Calculated properties

HfSiS [P4/nmm, no. 129] was studied in DFT-PBEsol, where its volume per atom equals 16.2 Å³/atom. When it is measured, the volume is 16.52 Å³/atom (diffraction). Within HSE06@PBE, ordered W$_{0.5}$Mo$_{0.5}$Se$_{0.25}$Te$_{1.75}$ [Pm, no. 6] (-0.5% strain applied along the [010] axis) is found to have a calculated energy band gap of 1.16 eV. RbAu$_3$PI [P3m1, no. 156] (+3% [11-20]/[0001] shear strain) was studied in DFT-PBEsol, where its strain energy E$_s$ equals 0.897 meV atom⁻¹ and its shearing stress equals 0.309 GPa. Within MACE-MPA-0 (machine-learned potential), NaBiHf2O6 [R3] is found to have a G$_{Hill}$ of 68.63 GPa, a VRH Young's modulus of 172.9 GPa, an elastic modulus C$_{11}$ of 231.6 GPa, an elastic modulus C$_{12}$ of 93.27 GPa, an elastic modulus C$_{13}$ of 68.01 GPa and an elastic modulus C$_{33}$ of 175.4 GPa. Within DFT-PBEsol, Na2AlBC2 [P-6m2] (at 6 GPa) (remark: without LO-TO splitting) is found to have a highest phonon wavenumber at q = 0 (without LO–TO splitting) of 1014 1/cm. YGe$_2$ [P6/mmm, no. 191] was studied in PET-OMat-S (machine-learned potential), where its volume per atom equals 21.9 Å³/atom. KScSn2O6 [P4/mmm] was studied in DFT-PBEsol, where its E$_f$ equals -1.90 eV per atom. Within PET-OMAD-S (machine-learned potential), NbWAsP$_3$ [Cm, no. 8] (under biaxial strain of +2.4% in the (001) plane) is found to have a strain energy E$_s$ of 15.15 meV atom⁻¹ and an average in-plane stress (tensile positive) of 6.299 GPa. wurtzite aluminium arsenide was studied in DFT-HSE06, where its calculated energy band gap equals 2.42 eV. As measured, AlAs (cubic, F-43m) has a band gap of 2.16 eV (indirect). Within DFT-PBE, Li$_2$MnNbO$_4$ [Imma, no. 74] (+1.5% biaxial strain parallel to (010), zero out-of-plane strain) is found to have an average nearest-neighbor distance of 2.097 Å, a distance from oxygen to the closest atom in its first coordination shell of 2.015 Å and a d$_{max}$ from O to its first coordination shell of 2.295 Å. cubic BaTiO3 [Pm-3m] (+2% uniaxial strain along [111], other dimensions held) was studied in DFT-PBEsol, where its electron effective mass equals 0.58 m_e. Experimentally, unstrained BaTiO3 (P4mm) has an electron mass of 6.5 m_e. Au$_2$Cu$_2$In$_3$Sn [Pmm2, no. 25] (under biaxial strain of +1% in the (010) plane) was studied in DFT-r2SCAN, where its average in-plane stress (tensile positive) equals 0.247 GPa. Within DFT-PBEsol, SnSi$_5$ [P3m1, no. 156] (under biaxial strain of -2.4% in the (0001) plane) (remark: without LO-TO splitting) is found to have a highest phonon wavenumber at q = 0 (without LO–TO splitting) of 487 1/cm. Within HSE06@PBE, a sheet of MoCl3 (+2.4% biaxial strain in its plane) is found to have a net magnetic moment μ of 0.00 μB per atom. Mo4GaSe8 [F-43m] was studied in DFT-PBEsol (remark: doubtful), where its density of states within about 0.4 eV of the Fermi energy equals 0.379 states/eV per atom and its DOS spin polarization near E$_F$ equals -20.47 %. KYS$_2$ [R-3m, no. 166] (using the KBiS$_2$ cell parameters) was studied in DFT-PBE, where its bulk modulus B$_0$ equals 33 GPa.